Computed values

Within DFT (LDA), Ti2SSeTe2 [P3m1] is found to have an average volume per atom of 21.9 Å3/atom.
tetragonal ZrMo2N3 [No. 129] was studied in PET-OMat-S (machine-learned potential), where its average volume per atom equals 10.7 Å3/atom.
Within MACE-MPA-0 (machine-learned potential), tetragonal Cu5Sn2 [No. 123] is found to have an average volume per atom of 16.0 Å3/atom.
monoclinic Lu3InC2F4 [No. 8] was studied in PET-MAD-S 1.6 (machine-learned potential), where its average volume per atom equals 13.8 Å3/atom.
Measurements on VPt (P4/mmm) find a volume of 14.08 Å³/atom (diffraction). Within OFR2, VPt [P4/nmm] is found to have an average volume per atom of 14.3 Å3/atom.
tetragonal niobium tetrafluoride [No. 139] was studied in optB86b-vdW, where its average volume per atom equals 13.4 Å3/atom.
rhombohedral PdPt2Bi2 [No. 166] (+1% biaxial strain in the (0001) plane) was studied in DFT (LDA), where its average volume per atom equals 20.7 Å3/atom.
RbIn2 [Imma] was studied in DFT-PBEsol, where its average volume per atom equals 32.8 Å3/atom.